Simulation summary

Q: What does hybrid DFT (HSE06) give for the Si-Si pair (Si_Sc–Si_Sc) in cubic scandium(III) oxide?
A: The net spin moment (charge +3) is 1 μB, the net spin moment (charge +2) is 0 μB, the net spin moment (charge 0) is 0 μB and the net spin moment (charge -2) is 0 μB.

Task: estimate the DFT (r2SCAN) result for the O-N pair (O_N–N_i) in wurtzite aluminium nitride (remark: the host may rearrange around O_N–N_i(+1)).
Answer: transition level above valence band (+1/0) 1.19 eV

Task: estimate the DFT (r2SCAN) result for the (101) surface of Ce3Ni2B2N3 (I4/mmm) (ending in half a plane of N over Ce and Ni).
Answer: tensile surface stress averaged over directions -0.2 N/m

Task: estimate the r²SCAN+rVV10 with HSE06 band edges result for N replacing S (N_S) in I-copper tungsten sulfide.
Answer: transition level above valence band (0/-1) 0.98 eV and transition level below conduction band (0/-1) 1.35 eV

Task: estimate the hybrid DFT (HSE06) result for Mn2SnS4(110) surface (#65) (terminated by half a layer of MnSn, with 2 S beneath, from the bulk band edges).
Answer: ionization potential 6.23 eV

Task: estimate the DFT (r2SCAN) result for the (10-10) surface of CeZnIn (P63/mmc) (ending in ZnIn over 2 Ce).
Answer: tensile surface stress averaged over directions 1.7 N/m

Task: estimate the hybrid DFT (HSE06) result for TeSe2 (R-3m).
Answer: calculated layer band gap 0.90 eV

Experimentally, Sb2Se3 (orthorhombic, Pbnm setting, Pnma) has an ionisation energy of 5.13 eV ((100) face, XPS valence band edge and secondary electron cut-off).
Q: What does hybrid DFT (HSE06) give for antimony(III) selenide(0001) surface (#167) (Sb-terminated, with 3 Se beneath, from the bulk band edges)?
A: The ionization potential is 3.98 eV.

Task: estimate the DFT (r2SCAN) result for Ba6In2O(210) surface (#225) (terminated by half a layer of Ba2In2, with Ba beneath).
Answer: outer atoms move out from slab middle (Ba) -0.56 Å and outer atoms move out from slab middle (In) -0.70 Å

Task: estimate the DFT (r2SCAN) result for the S-vacancy pair (S_O–Vac_O) in wurtzite zinc(II) oxide.
Answer: metastable transition level above valence band (+2/+1) 0.94 eV and metastable transition level above valence band (+1/0) 0.43 eV

Task: estimate the r²SCAN with HSE06 band edges result for vanadium replacing Zn in clinopyroxene CaZnGe2O6 (growth conditions giving the lowest defect formation energy) (remark: further charges may be stable).
Answer: formation energy with Fermi level in mid gap -0.48 eV

Task: estimate the DFT (r2SCAN) result for perovskite-type CeRh3B(110) surface (terminated by half a layer of Rh, with CeRhB beneath).
Answer: outer atoms move out from slab middle (Rh) -0.28 Å